Task: estimate the DFT-PBE result for N substituting for O in rutile TiO2 [P42/mnm] (1 in 16).
Answer: cell parameter a 4.654 Å, unit cell dimension c 2.978 Å, average bond length at the dopant site (3 nearest neighbors) 2.011 Å and change in average atomic volume 0.689 %

Task: estimate the DFT (r2SCAN) result for monoclinic hafnium molybdenum tungsten oxide Hf2MoWO10 [Cm, #8].
Answer: cell parameter a 7.818 Å, b-axis lattice constant 7.539 Å and unit cell dimension c 7.098 Å

Q: What does DFT-PBEsol give for substitutional S on the N site (next to 1 Ge and 2 Si) in tetragonal GeSi5N8 [I-4, #82] (substituted fraction x = 1/16)?
A: The cell parameter a is 6.564 Å, the unit cell dimension c is 6.724 Å, the average bond length at the dopant site (3 nearest neighbors) is 2.198 Å and the change in average atomic volume is 4.697 %.

Task: estimate the DFT-PBEsol result for C substituting for N (next to 1 Al and 3 Ga) in Ga3AlN2P2 [P3m1] (1 in 8).
Answer: cell parameter a 3.474 Å, unit cell dimension c 11.80 Å, average bond length at the dopant site (4 nearest neighbors) 2.009 Å and change in average atomic volume -0.329 %

Task: estimate the DFT-PBE result for substitutional Ge on the P site in trigonal Ga4N3P [P3m1, #156] (substituted fraction x = 1/4).
Answer: cell parameter a 3.350 Å, unit cell dimension c 11.39 Å, average bond length at the dopant site (4 nearest neighbors) 2.368 Å and change in average atomic volume 0.422 %

Q: What does DFT (r2SCAN) give for substitutional Se on the P site in cubic Mg3P2 (trimagnesium diphosphide) [Pn-3m, #224] (6.25% Se-doped)?
A: The cell parameter a is 5.994 Å, the average bond length at the dopant site (6 nearest neighbors) is 2.776 Å and the change in average atomic volume is 0.615 %.

Q: What does DFT-PBE give for monoclinic indium scandium aluminum oxide InScAl2O6 [P21/c, #14]?
A: The cell parameter a is 8.511 Å, the b-axis lattice constant is 5.136 Å, the unit cell dimension c is 5.158 Å, the density ρ is 4.569 g/cm^3, the mean nearest-neighbour distance is 1.851 Å and the lattice angle β of the conventional cell is 93.28 deg.

Q: What does DFT-PBEsol give for substitutional Ag on the Na site in monoclinic NaFeO2 (sodium ferrite) [C2/m, #12] (substituted fraction x = 1/8)?
A: The cell parameter a is 5.322 Å, the b-axis lattice constant is 2.980 Å, the unit cell dimension c is 5.619 Å, the average bond length at the dopant site (6 nearest neighbors) is 2.411 Å and the change in average atomic volume is 0.457 %.

Task: estimate the DFT-PBEsol result for Li11Mg [P-6m2].
Answer: cell parameter a 3.040 Å and unit cell dimension c 30.51 Å

Task: estimate the DFT-PBEsol result for trigonal Cd2Zn2S3Se [P3m1, #156].
Answer: cell parameter a 3.970 Å and unit cell dimension c 13.24 Å

Task: estimate the DFT-PBEsol result for monoclinic tantalum niobium phosphide TaNb3P4 [Cm, #8].
Answer: cell parameter a 11.76 Å, b-axis lattice constant 3.321 Å, unit cell dimension c 6.628 Å, density ρ 7.804 g/cm^3, mean nearest-neighbour distance 2.515 Å and lattice angle β of the conventional cell 106.4 deg

Q: What does DFT-PBE give for orthorhombic zirconium tungsten oxide ZrWO4 [F222, #22]?
A: The cell parameter a is 5.714 Å, the b-axis lattice constant is 5.715 Å, the unit cell dimension c is 9.576 Å, the density ρ is 7.200 g/cm^3, the mean nearest-neighbour distance is 2.034 Å and the average bond length from Zr to its 6 closest atoms is 2.122 Å.

Q: What does DFT (r2SCAN) give for MgCuAl2 [Cmcm]?
A: The cell parameter a is 3.994 Å, the b-axis lattice constant is 9.220 Å and the unit cell dimension c is 7.029 Å.
Measurements on MgCuAl2 (Cmcm) find a = 4.012, b = 9.265, c = 7.124 Å (diffraction, on the paper's own axes).

Q: What does DFT-PBEsol give for substitutional B on the Zn site in tetragonal cadmium zinc selenide CdZnSe2 [P-4m2, #115] (substituted fraction x = 1/8)?
A: The cell parameter a is 4.095 Å, the unit cell dimension c is 5.932 Å, the average bond length at the dopant site (4 nearest neighbors) is 2.119 Å and the change in average atomic volume is -1.419 %.

Q: What does DFT-PBE give for thortveitite-type indium digermanate?
A: The cell parameter a is 6.741 Å, the b-axis lattice constant is 8.991 Å, the unit cell dimension c is 5.027 Å and the lattice angle β of the conventional cell is 102.4 deg.
When In2Ge2O7 (C2/m) is measured, a = 6.647, b = 8.773, c = 4.918 Å (300 K, X-ray diffraction, on the paper's own axes).

Q: What does DFT-PBE give for rhombohedral Al2CS [R-3m, #166]?
A: The cell parameter a is 3.209 Å, the unit cell dimension c is 16.49 Å, the density ρ is 3.323 g/cm^3, the mean nearest-neighbour distance is 2.222 Å and the minimum nearest-neighbour distance is 2.121 Å.

Q: What does DFT-PBE give for Zr2AlN [P63/mmc]?
A: The cell parameter a is 3.252 Å and the unit cell dimension c is 14.41 Å.

Task: estimate the DFT-PBEsol result for hexagonal intermetallic NiFe [P-6m2, #187].
Answer: cell parameter a 2.472 Å, unit cell dimension c 4.056 Å, density ρ 8.859 g/cm^3, mean nearest-neighbour distance 2.472 Å and minimum nearest-neighbour distance 2.472 Å
As measured, NiFe (tetrataenite, P4/mmm) has a density of 8.28 g/cm³.

Task: estimate the DFT (r2SCAN) result for chalcopyrite silver gallium diselenide.
Answer: cell parameter a 6.009 Å, unit cell dimension c 11.01 Å, density ρ 5.604 g/cm^3, mean nearest-neighbour distance 2.480 Å and minimum nearest-neighbour distance 2.423 Å
Measurements on it find a = 5.96 Å and a density of 5.71 g/cm³ (single crystal).

Task: estimate the DFT-PBE result for substitutional Cl on the C site in rhombohedral hafnium tantalum carbide HfTaC2 [R-3m, #166] (substituted fraction x = 1/14).
Answer: cell parameter a 3.255 Å, unit cell dimension c 15.99 Å, average bond length at the dopant site (6 nearest neighbors) 2.535 Å and change in average atomic volume 3.474 %

Task: estimate the DFT (LDA) result for substitutional Zr on the Bi site (site 2 of 2) in rhombohedral lead bismuth tin oxide PbBi2SnO6 [R3, #146] (substituted fraction x = 1/8).
Answer: cell parameter a 5.888 Å, unit cell dimension c 15.05 Å, average bond length at the dopant site (6 nearest neighbors) 2.121 Å and change in average atomic volume -0.131 %

Q: What does DFT-PBE give for substitutional Pb on the Ti site in a sheet of TiCl3 (titanium(III) chloride) (substituted fraction x = 1/8)?
A: The cell parameter a is 6.294 Å, the height difference Δz between the highest and lowest atoms is 2.946 Å, the average bond length at the dopant site (6 nearest neighbors) is 2.838 Å and the ΔA_atom/A_atom is 6.820 %.

Q: What does DFT-PBE give for Al substituting for Zn in InGaZnO4 [R3m] (1 in 4)?
A: The cell parameter a is 3.368 Å, the unit cell dimension c is 26.04 Å, the average bond length at the dopant site (4 nearest neighbors) is 1.834 Å and the change in average atomic volume is 0.030 %.

Q: What does DFT (r2SCAN) give for monoclinic tantalum niobium phosphide TaNbP2 [Cm, #8]?
A: The cell parameter a is 11.90 Å, the b-axis lattice constant is 3.331 Å and the unit cell dimension c is 6.660 Å.